DFT-PBE run on Sn3Ge5 (P3m1), (0001) plane strained biaxially by +1% finished: volume per atom = 29 Å³ per atom
PBEsol+D3(BJ) run on H2ZnSO5 (P-1) finished: volume per atom = 9 Å³ per atom [experimental value: H2ZnSO5 (C2/c): volume 9.83 Å³/atom (diffraction)]
rev-vdW-DF2 run on Ge2SbAlTe5 (P3m1), at 1 GPa finished: volume per atom = 28 Å³ per atom
DFT-r2SCAN run on Ba2TiZrO6 (P4/mmm) finished: volume per atom = 14 Å³ per atom